First-principles data

LiAlMo₄O₈ [#186]
functional: r2SCAN+U
shear modulus: 66 GPa
Young's modulus: 175 GPa

Al₂CO₅ [#2]
functional: HSE06+D3
formation energy: -2.49 eV/atom

SrMn2PtTe6 [Pm]
functional: r2SCAN meta-GGA
volume: 31.6 Å³/atom

FeGeF₇ [#52]
functional: r2SCAN+U+rVV10
formation energy: -2.58 eV/atom

Cs₂Pt₄Zn₃ [#72]
functional: r2SCAN meta-GGA
formation energy: -0.08 eV/atom

Ni5Si [Cmmm]
functional: r2SCAN+DMFT at 600 K with a fixed double counting
magnetic ions' share of the states at the poorer edge of the gap by DMFT, taken as 0 if there is no gap or a wide band sets it: 0.00 %

Sn₂(PO₄)F [#14]
functional: r2SCAN+rVV10
formation energy: -2.12 eV/atom

K₃BaNb₂As₄ [#8]
functional: r2SCAN meta-GGA
bulk modulus: 30 GPa

PtAlCrSe₄ [#164]
functional: r2SCAN+rVV10
density: 6.46 g/cm³
energy above competing phases: 72 meV/atom
cohesive energy: 4.21 eV/atom
states at Fermi level: 0.17 per eV per atom

BeV₂O₆ [#153]
functional: HSE06 hybrid DFT
volume: 15.4 Å³/atom

IrN₂O₇ [#8]
functional: r2SCAN+rVV10
volume: 14.3 Å³/atom

Rh₃Si [#82]
functional: r2SCAN meta-GGA
calculated band gap: 0.00 eV

Lu2TiO5 [I-4]
functional: r2SCAN+U
density: 8.06 g/cm³

YInHfTe₅ [#6]
functional: r2SCAN+rVV10
volume: 33.3 Å³/atom

SrCu3O4 [P4/mmm]
functional: r2SCAN+U
bulk modulus: 100 GPa

Rb6Cu4Pd5S12 [C2/m]
functional: r2SCAN+rVV10
formation energy: -0.75 eV/atom

Cu4I3Br [Pm]
functional: r2SCAN meta-GGA
net magnetic moment: 0.00 μB/atom

Mn₂AlO₂F₃ [#8]
functional: r2SCAN+U
formation energy: -2.94 eV/atom

LaRh4Si4 [I4/m]
functional: r2SCAN meta-GGA
net magnetic moment: 0.00 μB/atom

Co₂Pd₃Zn₄ [#129]
functional: r2SCAN meta-GGA
volume: 13.3 Å³/atom

manganese selenide [#186]
functional: r2SCAN+rVV10
volume: 24.6 Å³/atom
experiment: volume = 24.70 Å³/atom (diffraction)

CuPt₃CrS₅ [#156]
functional: r2SCAN+rVV10
net magnetic moment: 0.25 μB/atom

Y₂FeNi [#109]
functional: r2SCAN meta-GGA
density: 5.70 g/cm³
energy above competing phases: 83 meV/atom
cohesive energy: 4.50 eV/atom
states at Fermi level: 0.44 per eV per atom

Ni₂PtO₄ [#65]
functional: r2SCAN+U
largest altermagnetic splitting: 0.78 eV
mean altermagnetic splitting: 0.082 eV
lead of the best altermagnetic order over the best other: 1.1 meV per magnetic atom